Computed values

* alpha-Sn (space group Fd-3m), at 4 GPa: GGA-PBE V/N 33.5 Å3/atom [observed: Sn (Fd-3m) at ambient pressure: volume = 34.19 Å³/atom (diffraction)]
* Ga3P2Sb (space group No. 119), keeping the Ga3As2Sb lattice: HSE theoretical smallest valence-to-conduction band gap at the same k-point 0.922 eV [observed: Ga3P2Sb (alloy, F-43m): band gap = 1.7 eV (film, spectroscopic ellipsometry)]
* antifluorite Rb2Se (space group Fm-3m): WC theoretical smallest valence-to-conduction band gap at the same k-point 2.191 eV
* LiHgAs (space group No. 216): r2SCAN+rVV10 V/N 20.7 Å3/atom
* anatase-type zirconia: GGA-PBEsol theoretical E_gap 3.89 eV [observed: ZrO2 (phase not stated): band gap = 5.6 eV (nominal reported gap)]
* KO3Br (space group No. 160), at p = 3 GPa: GGA-PBEsol lowest Γ-point phonon frequency excluding acoustic modes (imaginary reported as negative) 113.6 cm^-1
* L21 ZrCu2Al: r²SCAN lattice parameter a 6.203 angstrom, density 6.825 g/cm3, nearest-neighbor distance averaged over all atoms 2.686 angstrom [observed: a = 6.216 Å]
* ruthenium (Ru): PET-OMAD-S (machine-learned potential) stiffness matrix element C44 173.6 GPa, Poisson's ratio νH in the Hill approximation 0.254, longitudinal sound speed in the polycrystalline material 6.790 km s⁻¹, transverse sound velocity vt of the polycrystalline aggregate 3.900 km s⁻¹, elastic Debye temperature θD 544.1 K [observed: C44 = 189.1 GPa, Poisson's ratio = 0.245 (single crystal, Hill average of measured single-crystal constants), longitudinal speed of sound = 6.75 km/s (single crystal), transverse speed of sound = 3668 m/s (polycrystal, 293 K), Debye temperature = 600 K (hexagonal)]
* gallium arsenide (GaAs), +2.4% uniaxial deformation along [110]: LDA strain energy per atom 4.541 meV/atom, stress along the uniaxial loading direction (positive for tension) 2.685 GPa
* B2 RuGa: r²SCAN resistivity ρ at 300 K 10.6 μΩ-cm
* aluminum antimonide (AlSb): PET-OMAD-S (machine-learned potential) V/N 29.2 Å3/atom [observed: volume = 28.86 Å³/atom (diffraction)]
* TaGa2 (space group No. 191): GGA-PBE V/N 16.3 Å3/atom
* c-boron nitride, -1.2% uniaxial deformation along [110]: GW (G₀W₀@PBE) theoretical E_gap 5.95 eV [observed: unstrained BN (zincblende, F-43m): band gap = 6.2 eV (298 K)]
* Nb3Sb (space group Pm-3n): GGA-PBE heat of formation -0.29 eV atom⁻¹
* ordered Ta0.5Nb0.5B (space group No. 187): GGA-PBEsol V/N 14.4 Å3/atom
* NaTl-type LiCd (space group No. 227): PW91 V/N 19.0 Å3/atom